Simulation summary

Calculations on monoclinic Cr2Fe5Pd3 [P2/m] (applied [001]–[010] shear of +1.12%) with r²SCAN (remark: doubtful: the cells may be in different spin or electronic states, so their differences needn't come from the stated change) yield an electronic density of states near the Fermi level (within about 0.2 eV) of 0.796 states/eV per atom, a near-EF spin polarization of -1.33 %, a largest on-site spin moment of 3.192 μB and an energy relative to the unstrained structure of 139.7 meV atom⁻¹.

With PBEsol+SOC, we obtain for Fe5Si [P-3m1] an electronic density of states near the Fermi level (within about 0.2 eV) of 0.786 states/eV per atom, a largest on-site spin moment of 2.320 μB and a magnitude of the largest atomic orbital magnetic moment of 0.044 μB.

Calculations on tetragonal Sn2SiPTe2 [P-4m2] with optB88-vdW yield an electronic density of states near the Fermi level (within about 0.2 eV) of 0.561 states/eV per atom.

Calculations on full-Heusler TiRu2Si (-0.5% axial strain in the [110] direction) with TM yield an electronic density of states near the Fermi level (within about 0.2 eV) of 0.021 states/eV per atom, an energy relative to the unstrained structure of 0.454 meV atom⁻¹ and a σ (uniaxial, tension positive) of -1.875 GPa.

Calculations on V2Pd3 [I4/mmm] (-3% uniaxial strain along [110]) with r²SCAN yield an electronic density of states near the Fermi level (within about 0.2 eV) of 0.962 states/eV per atom, an energy relative to the unstrained structure of 4.546 meV atom⁻¹ and a σ (uniaxial, tension positive) of -3.145 GPa.

With rMS-RPBEl, we obtain for NbPd2 [Immm] (+1.2% biaxial strain in the (001) plane) an electronic density of states near the Fermi level (within about 0.2 eV) of 0.634 states/eV per atom and an average vF of 5.319 10⁵ m/s.

With r²SCAN, we obtain for tetragonal Sc4RuCo3 [P4/mmm] (remark: doubtful: the k-mesh, or the interpolation on it, may be too coarse) an electronic density of states near the Fermi level (within about 0.2 eV) of 0.311 states/eV per atom.

Calculations on Lu3S4 [C2/m] with vdW-DF2 yield an electronic density of states near the Fermi level (within about 0.2 eV) of 0.245 states/eV per atom.

Calculations on trigonal CoPt [P-3m1] (+0.5% (0001) biaxial strain) with MS0 yield an electronic density of states near the Fermi level (within about 0.2 eV) of 0.606 states/eV per atom, an average vF of 5.483 10⁵ m/s, a near-EF spin polarization of -40.53 % and a largest on-site spin moment of 2.085 μB. Experiment gives unstrained CoPt (P4/mmm) an ordered moment of 1.7 μB (powder, for Co, neutron diffraction).

With HSE06, we obtain for rhombohedral Mo3Co3Al2 [R32] an electronic density of states near the Fermi level (within about 0.2 eV) of 0.623 states/eV per atom.

Calculations on monoclinic AsSb5 [Cm] (-1.6% (001) biaxial strain) with rev-vdW-DF2 yield an electronic density of states near the Fermi level (within about 0.2 eV) of 0.154 states/eV per atom, an energy relative to the unstrained structure of 2.238 meV atom⁻¹ and an average in-plane stress (σxx + σyy)/2 (tensile > 0) of -0.693 GPa.

Calculations on Ta4Co3 [P6/mmm] with WC yield an electronic density of states near the Fermi level (within about 0.2 eV) of 0.967 states/eV per atom.